Computed values

When Si2C (disilicon carbide) (space group P3m1) (at a pressure of 2 GPa) is calculated with DFT (PBEsol), the unit-cell parameter a is 3.042 Å, the c is 18.61 Å, the crystallographic density D_x is 3.036 g cm⁻³, the mean nearest-neighbour distance is 1.977 Å, the shortest Si nearest-neighbour distance is 1.867 Å and the longest Si–X distance (X = first-shell neighbor) is 2.566 Å.
When Ag5CuSn2 (space group Pmm2) is calculated with DFT (PBE), the unit-cell parameter a is 4.816 Å, the unit cell dimension b is 5.949 Å, the c is 5.214 Å, the crystallographic density D_x is 9.341 g cm⁻³ and the mean nearest-neighbour distance is 2.925 Å.
When Na2Zn3Te4 (space group P-43m) is calculated with DFT-LDA, the unit-cell parameter a is 6.346 Å, the crystallographic density D_x is 4.889 g cm⁻³, the mean nearest-neighbour distance is 2.732 Å, the shortest Na nearest-neighbour distance is 2.720 Å and the longest Na–X distance (X = first-shell neighbor) is 2.776 Å.
When In2GaAlN4 (space group I-4) is calculated with DFT (PBEsol), the unit-cell parameter a is 4.732 Å, the c is 9.280 Å, the crystallographic density D_x is 6.111 g cm⁻³, the mean nearest-neighbour distance is 1.971 Å, the shortest Al nearest-neighbour distance is 1.899 Å and the longest Al–X distance (X = first-shell neighbor) is 1.899 Å.
When Zr6Ni16SiAs6 (space group Fm-3m) is calculated with DFT (PBE), the unit-cell parameter a is 11.60 Å.
We ran DFT (PBEsol) on Nb2MoVO8 (space group Pm) (under uniaxial strain of -1% in the [100] direction) and found that its unit-cell parameter a is 4.748 Å, its unit cell dimension b is 2.874 Å, its c is 9.659 Å, its crystallographic density D_x is 5.804 g cm⁻³, its mean nearest-neighbour distance is 1.964 Å and its shortest Nb nearest-neighbour distance is 1.941 Å.
We ran DFT (PBEsol) on Ba3Y2S6 (space group I4/mmm) and found that its unit-cell parameter a is 5.116 Å, its c is 24.80 Å, its crystallographic density D_x is 4.002 g cm⁻³, its mean nearest-neighbour distance is 2.708 Å, its shortest S nearest-neighbour distance is 2.506 Å and its longest S–X distance (X = first-shell neighbor) is 2.613 Å.
We ran DFT (PBEsol) on Mn4N (tetramanganese nitride) (space group Pm-3m) (biaxially strained by -1.2% in the (111) plane) and found that its unit-cell parameter a is 3.667 Å, its crystallographic density D_x is 7.875 g cm⁻³, its mean nearest-neighbour distance is 1.982 Å, its shortest Mn nearest-neighbour distance is 1.833 Å, its longest Mn–X distance (X = first-shell neighbor) is 2.611 Å and its relative change in the (111) interplanar spacing is 0.900 %. In experiments on unstrained Mn4N (Pm-3m), the density is 6.76 g/cm³ (X-ray). In experiments on unstrained Mn4N (ε, cubic perovskite type, Pm-3m), a = 3.872 Å (293 K, X-ray diffraction).
When W2Mo2S3Se5 (space group P3m1) (biaxially strained by -0.8% in the (0001) plane) is calculated with PBE+D3(BJ), the unit-cell parameter a is 3.205 Å, the c is 25.06 Å, the crystallographic density D_x is 7.825 g cm⁻³, the mean nearest-neighbour distance is 2.465 Å, the shortest W nearest-neighbour distance is 2.410 Å and the longest W–X distance (X = first-shell neighbor) is 2.531 Å.
When AlBN2 (space group P3m1) (biaxially strained by -3% in the (0001) plane) is calculated with DFT (PBEsol), the unit-cell parameter a is 2.756 Å, the c is 9.438 Å, the crystallographic density D_x is 3.519 g cm⁻³, the mean nearest-neighbour distance is 1.643 Å, the shortest N nearest-neighbour distance is 1.517 Å and the longest N–X distance (X = first-shell neighbor) is 1.891 Å.
When ScHfMo2Ga2 (space group Amm2) (under uniaxial strain of -1.5% in the [010] direction) is calculated with DFT (PBEsol), the unit-cell parameter a is 8.684 Å, the unit cell dimension b is 5.152 Å, the c is 9.137 Å, the crystallographic density D_x is 9.014 g cm⁻³, the mean nearest-neighbour distance is 2.706 Å and the shortest Mo nearest-neighbour distance is 2.461 Å.
When CsCl-type ruthenium aluminide (at a pressure of 7.5 GPa) is calculated with DFT (PBE), the unit-cell parameter a is 2.969 Å, the crystallographic density D_x is 8.122 g cm⁻³, the mean nearest-neighbour distance is 2.572 Å, the shortest Al nearest-neighbour distance is 2.572 Å, the longest Al–X distance (X = first-shell neighbor) is 2.572 Å and the (V − V_0)/V_0 is -3.351 %. Experiment gives RuAl (Pm-3m) at ambient pressure a = 2.992 Å (diffraction). Experiment gives RuAl (B2, Pm-3m) at ambient pressure a density of 7.95 g/cm³.